PBEsol gives Cd2TiSnO6 (space group R3) (+2% biaxial strain in the (0001) plane) a unit-cell edge length a of 5.488 Å, a c-axis lattice parameter of 14.57 Å, a calculated density of 6.387 g/cm³, a ⟨dNN⟩ of 2.041 Å, a shortest Ti–X distance (X in the first shell) of 1.922 Å and a longest Ti–X distance (X = first-shell neighbor) of 2.088 Å. HSE03 predicts that ordered PbZr₀.₅Ti₀.₅O₃ (space group Imm2) (remark: doubtful: the cell's symmetry or starting geometry may have kept it from a lower structure) has a calculated VBM–CBM gap of 3.53 eV. LDA gives SnVTi₂Se₈ (space group P-3m1) (constrained to the Hf₂VSnSe₈ lattice) an electronic DOS in a window of about ±0.4 eV centered on the Fermi energy of 0.554 states/eV per atom, a max. atomic spin moment ms of 0.000 Bohr magnetons and a spin polarization around the Fermi energy of 34.93 %. RPBE predicts that PtTaSi₄ (space group Amm2) has an electronic DOS in a window of about ±0.2 eV centered on the Fermi energy of 0.443 states/eV per atom. PBE gives ZrO2 (space group P42/nmc) (+4.5% shear strain between [001] and [100]) an electron effective mass of 0.83 m0. rev-vdW-DF2 gives Ge₂SbGaTe₅ (space group P3m1) (-0.5% (0001) biaxial strain) an out-of-plane strain ε⊥ for the (0001) orientation of 0.637 %. LDA gives Ag₂CaGeO₄ (space group I-42m) (+2.4% uniaxial strain parallel to [100]) a volume per atom of 14.6 A^3/atom. PET-OMat-S (machine-learned potential) gives MoTa (space group I4₁/amd) a formation enthalpy of -0.09 eV/atom. PBEsol predicts that ordered CdS₀.₅Te₀.₅ (space group Cm) (+2% (010) biaxial strain) has an energy relative to the unstrained structure of 4.990 meV atom⁻¹ and an average in-plane normal stress (+ tensile, − compressive) of 1.496 GPa. optB88-vdW gives Sb₆TeSe₅ (space group P3m1) a volume per atom of 30.2 A^3/atom. PBE gives GeTiO₄ (space group Cmmm) (remark: without LO-TO splitting) a highest Γ-point phonon frequency of 772 1/cm. MACE-MPA-0 (machine-learned potential) predicts that WHfSiGe (space group Pmmm) has a bulk modulus B0 of 183 GPa. vdW-DF-C09 gives potassium hexafluorobromate (space group R-3) a lowest ω_opt(Γ) (< 0 if imaginary) of 103.1 1/cm. PBEsol gives ordered In₀.₅Al₀.₅P₀.₅As₀.₅ (space group Pmm2) a formation enthalpy of -0.34 eV/atom. PBEsol predicts that B11 CuTi has an electronic DOS in a window of about ±0.2 eV centered on the Fermi energy of 0.603 states/eV per atom and a Fermi velocity averaged over the Fermi surface of 3.908 10⁵ m/s. SevenNet-l3i5+D3(BJ) (machine-learned potential) predicts that SnHfS₄ (space group P2/m) has a volume per atom of 22.1 A^3/atom. SevenNet-0 (machine-learned potential) predicts that KAuS (space group Cmcm) (-1.6% uniaxial strain along [001]) (remark: doubtful: it relaxed to a cell whose proportions differ from the given one's by over 8%) has an energy relative to the unstrained structure of 0.163 meV atom⁻¹ and an axial stress under uniaxial loading (tensile positive) of -0.094 GPa. PBE predicts that HgKBr₃ (space group R-3c) has a volume per atom of 34.0 A^3/atom. LAK predicts that Pb₄Au (space group Ccce) (+4.5% [100]/[001] shear strain) has an electronic DOS in a window of about ±0.2 eV centered on the Fermi energy of 0.469 states/eV per atom. LDA gives Sc₂YLaO₆ (space group I-42m) (+1.5% (110) biaxial strain) a volume per atom of 12.4 A^3/atom. PBEsol predicts that InLiNa₂F₆ (space group Fm-3m) has a volume per atom of 13.0 A^3/atom. LDA gives KSbO3 (space group R-3) an electron effective mass of 0.44 m0. PBE gives B2 RuZr (space group Pm-3m) (remark: doubtful: it includes the strain energy of another functional's geometry) a formation enthalpy of -0.64 eV/atom. In the lab, it shows a formation enthalpy of -137 kJ/mol (calorimetry). PBE gives a 2D sheet of SnTiHf₂S₈ (uniaxially strained in-plane by +1.5%, normal to a shortest lattice vector) an electron effective mass of 0.36 m0.